Computed values

crystal	space group	system	method	remark	result	lab value
hexagonal HfTiNi6	P-6m2	-	PET-OMat-S (machine-learned potential)	-	bulk elastic modulus 190 GPa	-
ε-triiron nitride	-	-	hybrid DFT (HSE06)	doubtful	cell volume per atom 11.3 Å3/atom	volume = 10.58 Å³/atom (diffraction)
tetragonal Cs2Sr2PAs	P4mm	-	r2SCAN+D3(BJ)	-	mean high-frequency relative permittivity 5.380; long-wavelength refractive index n∞ averaged over polarisation directions 2.319	-
CaAuGe	P63/mmc	-	DFT (PBEsol)	-	formation energy per atom -0.69 eV/atom	-
hexagonal BaCa3O4	P63/mmc	-	PET-OMat-S+D3(BJ) (machine-learned potential)	-	elastic stiffness coefficient c44 34.30 GPa; maximum zone-centre phonon frequency ω_max of the modelled cell 583.4 cm-1; νH 0.287; polycrystalline longitudinal elastic wave velocity vl 6.023 km/s; speed of sound (shear waves, polycrystal) 3.290 km/s; elastic-constant Debye temperature TD 434.4 K	-
cubic Cs2TlInF6	Fm-3m	-	hybrid DFT (HSE06)	-	cell volume per atom 21.8 Å3/atom	-
tetragonal WNb2Si2	P4/mbm	-	r2SCAN+D3(BJ)-ATM	-	formation energy per atom -0.56 eV/atom	-
orthorhombic WIn2BiO8	Cmmm	-	MS1	-	DOS within ~0.4 eV of EF 0.106 states/eV per atom	-
orthorhombic AgCu2Bi	Pmmn	-	DFT (PBEsol)	-	cell volume per atom 17.3 Å3/atom	-
Mg2ZnSe2Te	I-4m2	on the lattice of Cd2ZnSe2Te	DFT (r2SCAN)	-	calculated VBM–CBM gap 1.97 eV	-
Hg2Al	Cmmm	-	PET-MAD-S 1.6 (machine-learned potential)	-	formation energy per atom 0.24 eV/atom	-
orthorhombic SrCaCl4	Cmmm	-	DFT (LDA)	-	harmonic mean of the directional hole effective masses 2.153 mₑ	-
orthorhombic SrPAs	Cmcm	-	hybrid DFT (HSE06)	-	calculated VBM–CBM gap 0.00 eV	-
tetragonal Ca3MgCdAl	I4/mmm	-	DFT (r2SCAN)	-	formation energy per atom -0.22 eV/atom	-
tetragonal GdSeF	P4/nmm	-	DFT (PBEsol)	-	elastic stiffness coefficient c33 144.9 GPa; elastic stiffness coefficient c44 52.99 GPa; largest single-site spin moment (m_max) 6.893 Bohr magnetons; νH 0.278; polycrystalline longitudinal elastic wave velocity vl 4.574 km/s; speed of sound (shear waves, polycrystal) 2.538 km/s	-
Li2TlAlSe4	I-4	-	DFT (PBEsol)	-	elastic stiffness coefficient c13 30.25 GPa; elastic stiffness coefficient c33 47.94 GPa; elastic stiffness coefficient c44 21.03 GPa; νH 0.321; polycrystalline longitudinal elastic wave velocity vl 3.354 km/s; speed of sound (shear waves, polycrystal) 1.724 km/s	-